First-principles data

- ordered Ga₀.₅Al₀.₅N (P3m1, trigonal), (0001)-plane biaxial strain: +3%: vdW-DF2 calculated VBM–CBM gap 2.60 eV
- β-Ag₃VO₄: DFT-r2SCAN volume per atom 15.2 Å³ per atom; vs measured: Ag3VO4 (C2/c): volume 14.55 Å³/atom (153 K, diffraction)